Calculated properties

At the hybrid DFT (HSE06) level, BaSr₂Co₃O₆ (C2) shows a volume of 15.8 Å3/atom.
According to DFT (r2SCAN), IrNi₅CuAg (Immm) has a net spin moment of 0.49 μB/atom.
According to hybrid DFT (HSE06), Hg₂SiS₄ (I4̄2m) has a volume of 25.0 Å3/atom.
According to HSE06+D3(BJ), ordered SnS₁.₂Te₀.₈ (P3m1) (biaxially strained by -1.6% in the (0001) plane) has a D(E) averaged from about 0.4 eV below to about 0.4 eV above EF of 0.206 states/eV per atom.
At the DFT-PBEsol level, HfAl₂F₈ (C2/m) (cell parameters taken from HfGa₂F₈) shows a vt (polycrystal) of 2.659 km/s and a Debye temperature from elastic constants of 361.1 K.
At the r2SCAN+rVV10 level, Ta₄MoSSe₉ (R3m) (biaxially strained by -1.2% in the (0001) plane) shows a volume of 21.2 Å3/atom.
At the DFT (r2SCAN) level, Ba₂PtNiS₆ (Fm3̄m) shows a bulk modulus of 78 GPa.
According to hybrid DFT (HSE06), V₂NiRh (Cmcm) ([100] axis strained uniaxially by +3%) has a theoretical bandgap of 0.00 eV.
According to MACE-MPA-0 (machine-learned potential), Hg2Cd3Se4Te (Imm2) (-2% biaxial strain in the (100) plane) has a strain energy per atom of 4.850 meV atom⁻¹ and a half-trace of the in-plane stress tensor (compression negative) of -1.216 GPa.
At the MS1 level, CrPt₂ (I4/mmm) shows a net spin moment of 0.00 μB/atom.
According to rev-vdW-DF2, GeCl₂Br₂ (C2/c) has a theoretical smallest valence-to-conduction band gap at the same k-point of 2.943 eV.
At the DFT (r2SCAN) level, C15 ZrCr₂ (biaxially strained by +1.5% in the (111) plane) shows a volume of 15.0 Å3/atom. As measured, unstrained ZrCr2 (Fd-3m) has a volume of 15.65 Å³/atom (diffraction).